Simulation summary

Within vdW-DF2, Sr3Ni2O5 (space group Immm) (+2.4% biaxial strain in the (100) plane) is found to have a total magnetic moment per atom of 0.16 μB/atom.

FeCoNi2 (space group Fm-3m) was studied in PBEsol, where its total magnetic moment per atom equals 1.41 μB/atom.

rhombohedral LaFeO3 (space group R-3c) was studied in MS2, where its total magnetic moment per atom equals 0.00 μB/atom. Experiment gives LaFeO3 (orthorhombic perovskite, Pnma) a saturation moment per atom of 0.0088 μB (single crystal, in a saturating field, weak ferromagnetic moment of canted antiferromagnet).

Within PBEsol, CuMnP (space group P4/nmm) is found to have a total magnetic moment per atom of 0.00 μB/atom.

CsFeTe2 (space group C2/c) was studied in PBE, where its total magnetic moment per atom equals 0.00 μB/atom.

L10 FePd (space group P4/mmm) was studied in PBEsol, where its total magnetic moment per atom equals 1.62 μB/atom. In experiments on Fe0.5Pd0.5 (alloy, Fm-3m), the saturation moment per atom is 1.604 μB.

Mn3TlO4 (space group Fm-3m) was studied in r2SCAN, where its total magnetic moment per atom equals 1.50 μB/atom.

Co2Cr3MnO8 (space group R-3m) was studied in PBE+U, where its total magnetic moment per atom equals 0.50 μB/atom.

Within PBEsol, MnCo2NiB2 (space group Cm) is found to have a total magnetic moment per atom of 0.53 μB/atom.

TaZrTi2O8 (space group Cmm2) was studied in WC, where its total magnetic moment per atom equals 0.08 μB/atom.

Within PBE, TbIrSi2 (space group Immm) (-1% uniaxial strain along [100]) is found to have a total magnetic moment per atom of 1.50 μB/atom.

Within RPBE, Co2Cu (space group P4/mmm) is found to have a total magnetic moment per atom of 1.22 μB/atom.

CsAlMnO4 (space group Imm2) was studied in PBE+U, where its total magnetic moment per atom equals 0.43 μB/atom.

Within PBE, B2 CoFe is found to have a total magnetic moment per atom of 2.27 μB/atom. Experimentally, it has a saturation moment per atom of 2.5 μB (ordered CsCl type, 298 K, atomically ordered, approximate value).

Within PBE, Cr3Te4 (space group C2/m) (-1% biaxial strain in the (010) plane) is found to have a total magnetic moment per atom of 1.43 μB/atom. As measured, unstrained Cr3Te4 (monoclinic, C2/m) has a saturation moment per atom of 0.986 μB.

Within vdW-DF-cx, Mn2Ni4CdGa (space group R-3m) (on the lattice of Mn2Ni4InGa) is found to have a total magnetic moment per atom of 1.04 μB/atom.

Mg2MnAs2O9 (space group I4cm) was studied in r2SCAN, where its total magnetic moment per atom equals 0.21 μB/atom.

iron(II) oxide (space group I-4m2) (at 6 GPa) was studied in LDA, where its total magnetic moment per atom equals 0.00 μB/atom.

Sr2VSnS6 (space group P-3m1) was studied in PBE, where its total magnetic moment per atom equals 0.10 μB/atom.

CoPt2NiSi2 (space group R-3m) was studied in LDA, where its total magnetic moment per atom equals 0.30 μB/atom.

VF2 (space group P42/mnm) (-0.5% biaxial strain in the (001) plane) was studied in TPSS, where its total magnetic moment per atom equals 1.00 μB/atom.

copper chromium disulfide (space group R3m) (+2% biaxial strain in the (0001) plane, other dimensions held) was studied in PBEsol, where its total magnetic moment per atom equals 0.75 μB/atom.

Li2MnN2 (space group P-3m1) (-1.5% uniaxial strain along [1-100]) was studied in optB86b-vdW+U, where its total magnetic moment per atom equals 0.60 μB/atom.

V3S4Se2 (space group P-3m1) (on the lattice of Sn3S4Se2) was studied in PBE+D3(BJ), where its total magnetic moment per atom equals 0.37 μB/atom.

SbVTe4 (space group P6_3/mmc) was studied in vdW-DF-C09, where its total magnetic moment per atom equals 0.20 μB/atom.

CoPt2Ni (space group P3m1) (+1.5% biaxial strain in the (0001) plane) was studied in WC, where its total magnetic moment per atom equals 0.82 μB/atom.

Within PBEsol, CdCrS2 (space group R3m) is found to have a total magnetic moment per atom of 1.00 μB/atom.

CrNiSe2 (space group P-3m1) (+1.6% uniaxial strain along [1-100]) was studied in PBE, where its total magnetic moment per atom equals 0.56 μB/atom.

B2 TiCo (space group Pm-3m) was studied in vdW-DF-cx, where its total magnetic moment per atom equals 0.33 μB/atom.

L12 Ni3Pt was studied in revTPSS, where its total magnetic moment per atom equals 0.64 μB/atom. Measurements on it find a saturation moment per atom of 0.415 μB (Cu3Au type, 0 K, ordered state).

Within r2SCAN0, nickel phosphorus trisulfide (space group C2/m) (+1.5% biaxial strain in the (001) plane) is found to have a total magnetic moment per atom of 0.00 μB/atom.

Within r2SCAN+D4, GdCuAs2 (space group P4/nmm) is found to have a total magnetic moment per atom of 1.74 μB/atom.